Computed values

L21 Co2MnSn was studied in r2SCAN+rVV10, where its atomic volume equals 13 Å3/atom. Experimentally, Co2MnSn (Fm-3m) has a volume of 13.57 Å³/atom (diffraction). Within r²SCAN, LiNi2Al8 (P21/c) is found to have a crystallographic density D_x of 3.49 g/cm³, a cohesive energy of 3.92 eV per atom and a DOS at E_F of 0.24 per eV per atom. Within HSE06, K3SmO3 (Imma) (remark: 4f levels left out) is found to have a computed E_g^dir of 2.59 eV. The (331) surface of Tb2RhIr (Fm-3m) was studied in r²SCAN, where its work function φ equals 3.4 eV. Within r2SCAN+rVV10, a (100)-oriented surface of Mg2CdS3 (Fdd2) is found to have a surface formation energy of 0.7 J m-2. Within r²SCAN, a (100)-oriented surface of Mn4Fe3Al (Fmmm) is found to have a surface formation energy of 1.9 J m-2. Within HSE06 with spin-orbit coupling, ZrSe3 (P21/m) is found to have a signed inversion gap at the HSE06 level (positive if normal, negative if inverted) of 1.10 eV, a HSE06+SOC band gap of 0.52 eV and a HSE06 topologically non-trivial gap of 0.00 eV. Within r²SCAN, W3Mo13 (Amm2) is found to have a crystallographic density D_x of 11.90 g/cm³, an energy above the lowest-energy combination of other phases of 2 meV atom⁻¹, a cohesive energy of 6.06 eV per atom and a DOS at E_F of 0.48 per eV per atom.